First-principles data

Formula & Symmetry & System & Functional & Remark & Result & experiment \\
\hline
Ag2CdGeSe3Te & Cm & +1% uniaxial strain along [100], other dimensions held & HSE06 hybrid DFT & - & calculated band gap 0.7 eV & - \\
tetragonal SrTiO3 & I4/mcm & -3% biaxial strain in the (001) plane & DFT (PBEsol) & without LO-TO splitting & highest phonon wavenumber at q = 0 (without LO–TO splitting) 853 cm-1 & unstrained SrTiO3 (cubic perovskite, Pm-3m): highest zone-centre phonon 546.1 cm⁻¹ (single crystal, 300 K, FTIR reflectivity) \\
NiHfSi2 & Pmn21 & - & r2SCAN meta-GGA & - & density of states N(E) averaged over approximately EF ± 0.2 eV 0.256 states/eV per atom & - \\
cubic BiAgCs2Br6 & - & at p = 4.5 GPa & DFT (PBEsol) & - & lowest optical phonon frequency at Γ (imaginary shown as negative) -31.05 cm-1; average electronic part of the relative permittivity 6.122; directionally averaged long-wavelength refractive index 2.474; birefringence Δn (ne − no) 0.000 & - \\